{"compound": "Zr2Rh2BiSb", "space_group": "R3m", "method": "GGA-PBE", "unit-cell parameter a [angstrom]": 4.510, "c [angstrom]": 22.16, "ρ [g/cc]": 9.177, "average nearest-neighbor distance [angstrom]": 2.730, "shortest interatomic distance [angstrom]": 2.696}
{"compound": "ScAl3O6", "space_group": "Cm", "method": "GGA-PBEsol", "unit-cell parameter a [angstrom]": 10.78, "length of lattice vector b [angstrom]": 2.925, "c [angstrom]": 6.343}
{"compound": "Zn2Al3", "space_group": "C2/m", "system": "In substituting for Zn, 1 in 14", "method": "GGA-PBEsol", "unit-cell parameter a [angstrom]": 4.910, "length of lattice vector b [angstrom]": 14.17, "c [angstrom]": 2.812, "avg. dopant–NN distance (12 neighbors) [angstrom]": 2.905, "ΔV_atom/V_atom [%]": 2.028}
{"compound": "Sn2HfGeN4", "space_group": "Cm", "system": "In_Ge, 1/4 substitution", "method": "GGA-PBE", "unit-cell parameter a [angstrom]": 9.617, "length of lattice vector b [angstrom]": 5.929, "c [angstrom]": 5.402, "avg. dopant–NN distance (4 neighbors) [angstrom]": 2.152, "ΔV_atom/V_atom [%]": 2.117}
{"compound": "SnSi4C3Ge2", "space_group": "P3m1", "system": "Ga_Si (site 4 of 4), 25% Ga doping", "method": "r2SCAN meta-GGA", "unit-cell parameter a [angstrom]": 3.482, "c [angstrom]": 15.06, "avg. dopant–NN distance (3 neighbors) [angstrom]": 2.071, "ΔV_atom/V_atom [%]": 2.685}
{"compound": "VS2", "space_group": "P-3m1", "system": "Sb substituting for S, 25% Sb", "method": "PBE+D3(BJ)", "unit-cell parameter a [angstrom]": 3.167, "c [angstrom]": 6.052, "avg. dopant–NN distance (3 neighbors) [angstrom]": 2.813, "ΔV_atom/V_atom [%]": 9.956}
{"compound": "NbTiS4", "space_group": "P-6m2", "method": "r2SCAN+D3(BJ)", "unit-cell parameter a [angstrom]": 3.332, "c [angstrom]": 12.09}
{"compound": "Ti4AlGeC2", "space_group": "P-6m2", "method": "DFT-LDA", "unit-cell parameter a [angstrom]": 3.026, "c [angstrom]": 13.14}
{"compound": "ordered Ge0.25Si0.75O2", "space_group": "C2", "system": "Sn_Si (site 2 of 2), 1/6 substitution", "method": "GGA-PBEsol", "unit-cell parameter a [angstrom]": 7.166, "length of lattice vector b [angstrom]": 7.136, "c [angstrom]": 7.093, "avg. dopant–NN distance (4 neighbors) [angstrom]": 1.925, "ΔV_atom/V_atom [%]": 3.711}
{"compound": "A15 Ta3Sb", "system": "Si_Sb, 1/8 substitution", "method": "GGA-PBE", "unit-cell parameter a [angstrom]": 5.280, "avg. dopant–NN distance (12 neighbors) [angstrom]": 2.885, "ΔV_atom/V_atom [%]": -1.118}
{"compound": "Ti3Ta3Al2C4", "space_group": "P-3m1", "system": "Nb_Ta (6-fold site), 1/12 substitution", "method": "GGA-PBEsol", "unit-cell parameter a [angstrom]": 3.078, "c [angstrom]": 18.62, "avg. dopant–NN distance (6 neighbors) [angstrom]": 2.229, "ΔV_atom/V_atom [%]": 0.052}
{"compound": "ordered In0.6Al0.4As0.8Sb0.2", "space_group": "P1", "method": "r2SCAN meta-GGA", "unit-cell parameter a [angstrom]": 4.262, "length of lattice vector b [angstrom]": 6.034, "c [angstrom]": 11.25}
{"compound": "ordered Ga0.875Al0.125P0.375As0.625", "space_group": "Pm", "system": "Si_Ga (site 4 of 7), 7.14% Si doping", "method": "GGA-PBEsol", "unit-cell parameter a [angstrom]": 6.830, "length of lattice vector b [angstrom]": 3.963, "c [angstrom]": 13.05, "avg. dopant–NN distance (4 neighbors) [angstrom]": 2.400, "ΔV_atom/V_atom [%]": 0.276}
{"compound": "K2PtF6", "space_group": "P-3m1", "system": "O_F, 5.56% O doping", "method": "GGA-PBEsol", "remark": "doubtful", "unit-cell parameter a [angstrom]": 5.721, "c [angstrom]": 4.539, "average distance from the dopant atom to the nearest neighboring atom [angstrom]": 1.846}
{"compound": "testibiopalladite (PdSbTe)", "experimental value": "a = 6.533 Å", "method": "GGA-PBE", "unit-cell parameter a [angstrom]": 6.637, "ρ [g/cc]": 8.082, "average nearest-neighbor distance [angstrom]": 2.741, "shortest interatomic distance [angstrom]": 2.726}
{"compound": "BiCrS2Br2", "space_group": "Pmm2", "method": "rev-vdW-DF2", "unit-cell parameter a [angstrom]": 3.752, "length of lattice vector b [angstrom]": 5.173, "c [angstrom]": 8.257, "ρ [g/cc]": 5.024, "average nearest-neighbor distance [angstrom]": 2.595, "mean layer spacing [angstrom]": 8.258}
{"compound": "NbMo", "space_group": "Pm-3m", "method": "GGA-PBE", "unit-cell parameter a [angstrom]": 3.225, "ρ [g/cc]": 9.354, "average nearest-neighbor distance [angstrom]": 2.792, "shortest interatomic distance [angstrom]": 2.792}
{"compound": "SnSi5C6", "space_group": "P3m1", "system": "P substituting for Si (site 4 of 5), 1 in 15", "method": "GGA-PBE", "unit-cell parameter a [angstrom]": 3.167, "c [angstrom]": 15.66, "avg. dopant–NN distance (4 neighbors) [angstrom]": 1.843, "ΔV_atom/V_atom [%]": -0.691}
{"compound": "Sc3InN4", "space_group": "P4/mmm", "method": "GGA-PBE", "unit-cell parameter a [angstrom]": 3.225, "c [angstrom]": 9.183}
{"compound": "Pb2Ti2O5S", "space_group": "Amm2", "method": "GGA-PBE", "unit-cell parameter a [angstrom]": 3.720, "length of lattice vector b [angstrom]": 8.809, "c [angstrom]": 9.761, "ρ [g/cc]": 6.459, "average nearest-neighbor distance [angstrom]": 2.050, "mean interatomic distance between lead and its 4 nearest neighbouring atoms [angstrom]": 2.606}
{"compound": "Ti2AlN3", "space_group": "P-1", "method": "r2SCAN meta-GGA", "unit-cell parameter a [angstrom]": 4.170, "length of lattice vector b [angstrom]": 5.130, "c [angstrom]": 5.921}
{"compound": "WO3", "space_group": "P4/nmm", "experimental value": "a = 5.25, c = 3.915 Å (α (tetragonal), phase stable 720 to 900 C)", "method": "GGA-PBE", "unit-cell parameter a [angstrom]": 5.366, "c [angstrom]": 3.984}
{"compound": "ordered Hg0.4Zn0.6S0.4Te0.6", "space_group": "Cm", "method": "GGA-PBEsol", "unit-cell parameter a [angstrom]": 7.298, "length of lattice vector b [angstrom]": 4.238, "c [angstrom]": 17.58, "ρ [g/cc]": 6.437, "average nearest-neighbor distance [angstrom]": 2.557, "mean interatomic distance between zinc and its 4 nearest neighbouring atoms [angstrom]": 2.584}
{"compound": "SnGeC2", "space_group": "P3m1", "system": "Sb substituting for Ge (site 1 of 2), 25% Sb", "method": "GGA-PBE", "unit-cell parameter a [angstrom]": 3.482, "c [angstrom]": 11.40, "avg. dopant–NN distance (4 neighbors) [angstrom]": 2.163, "ΔV_atom/V_atom [%]": 4.548}